With PBEsol, we obtain for cubic GaLi₂Rh (F-43m) ((001) biaxial strain, ε = -3%) a mean atomic volume of 12.7 Å³/atom. Measurements on unstrained GaLi2Rh (F-43m) find a volume of 13.72 Å³/atom (diffraction).
With PET-OMAD-S (machine-learned potential), we obtain for Ga-jadeite (GaNaO₆Si₂) (+2.25% strain applied along the [100] axis) a mean atomic volume of 10.7 Å³/atom. Experiment gives unstrained GaNaO6Si2 (C2/c) a volume of 10.44 Å³/atom (296 K, diffraction).